DFT results

Measurements on Sc3InN (Pm-3m) find a volume of 17.60 Å³/atom (diffraction). According to DFT (PBEsol), antiperovskite Sc3InN (space group Pm-3m) has a volume of 17.2 Å³ per atom.
At the MACE-MPA-0 (machine-learned potential) level, NiAu2 (space group C2/m) (at 16 GPa) shows a volume of 14.4 Å³ per atom.
At the r2SCAN meta-GGA level, LiScPdGe (space group F-43m) shows a volume of 15.3 Å³ per atom.
According to r2SCAN meta-GGA, Ba2BiSbO2Te3 (space group Cm, No. 8) has a volume of 30.4 Å³ per atom.
According to HSE06 hybrid DFT, Cd5HgS5Te (space group P3m1, No. 156) has a volume of 27.1 Å³ per atom.
At the PET-OMat-S (machine-learned potential) level, Ba2PbS3 (space group P-3m1, No. 164) (17% unlike-species pairs, P-3m1 ordering) shows a volume of 31.4 Å³ per atom.
According to r2SCAN meta-GGA, FeCo5Al2 (space group I4/mmm, No. 139) has a volume of 11.5 Å³ per atom.
In experiments on Ba2BiSbO6 (R-3), the volume is 15.66 Å³/atom (diffraction). According to MACE-MPA-0 (machine-learned potential), Ba2BiSbO6 (space group R-3) has a volume of 16.3 Å³ per atom.
At the HSE06 hybrid DFT level, Cs2GeCl5Br (space group I4mm, No. 107) shows a volume of 32.9 Å³ per atom.
According to rVV10, TiTa2VS8 (space group P2/m) has a volume of 19.5 Å³ per atom.
At the HSE06 hybrid DFT level, CsBiCl6 (space group R-3m) shows a volume of 36.5 Å³ per atom.
At the PET-OMat-S (machine-learned potential) level, IrRhPb4 (space group P4/mmm, No. 123) shows a volume of 25.2 Å³ per atom.
In the lab, unstrained AgInS2 (I-42d) shows a volume of 24.16 Å³/atom (diffraction). According to CHGNet 0.3.0 (machine-learned potential), tetragonal AgInS2 ([110] axis strained uniaxially by -1%) has a volume of 25.2 Å³ per atom.
According to DFT (PBEsol), Mg3AuAg2 (space group P4/mmm, No. 123) has a volume of 17.5 Å³ per atom.
At the MACE-MPA-0 (machine-learned potential) level, Sb8O8Te3S (space group P4/mmm, No. 123) shows a volume of 18.6 Å³ per atom.
According to rev-vdW-DF2, InC4O2F2 (space group P-1, No. 2) has a volume of 13.0 Å³ per atom.
At the DFT (PBEsol) level, LaIn3 (space group Pm-3m, No. 221) shows a volume of 26.1 Å³ per atom.
According to PET-OMat-S (machine-learned potential), Nb3V5Pt (space group Imm2, No. 44) has a volume of 15.3 Å³ per atom.
At the rev-vdW-DF2 level, Nb3SnS5Se3 (space group P3m1, No. 156) (under an applied pressure of 1 GPa) shows a volume of 20.6 Å³ per atom.
At the r2SCAN meta-GGA level, Au2AgCo2Zn2 (space group C2/m) shows a volume of 14.6 Å³ per atom.
At the DFT-LDA level, SnSSe (space group P6_3mc, No. 186) shows a volume of 23.3 Å³ per atom.
At the HSE06 hybrid DFT level, VPd6Au2 (space group C2/m, No. 12) (remark: doubtful) shows a volume of 15.5 Å³ per atom.
According to SCAN+rVV10, P2O2Te (space group I4/mmm, No. 139) has a volume of 13.9 Å³ per atom.
At the DFT-LDA level, Sr2ScTaO6 (space group P4/mmm, No. 123) shows a volume of 12.8 Å³ per atom.